{"formula": "BaMg2PtAu", "sg": "I4mm", "xc": "HSEsol", "theoretical band-gap energy [eV]": 0.00}
{"formula": "Al1 Sn2 Y1", "sg": "P4/mmm", "case": "neutral tin vacancy, relative to the pure elements, supercell of 32 atoms", "xc": "r2SCAN meta-GGA", "defect formation enthalpy ΔHf [eV]": 0.54}
{"formula": "S8 Sn2 Ti1 V1", "sg": "P2/m", "xc": "rVV10", "lowest optical-branch frequency at the BZ center (negative for an imaginary mode) [cm-1]": -166.9}
{"formula": "B1 La1 S3", "sg": "P2_1/m", "case": "(100) face, 20.1 Å thick film", "measured": "bulk B1 La1 S3 (Pna21): band gap = 2.9 eV (powder, diffuse reflectance)", "xc": "TASK", "theoretical direct band gap [eV]": 2.516}